hexagonal NiSn (P6/mmm, hexagonal); r2SCAN; volume: 17 Å³/atom [experiment: NiSn (P63/mmc): volume = 18.18 Å³/atom (diffraction)]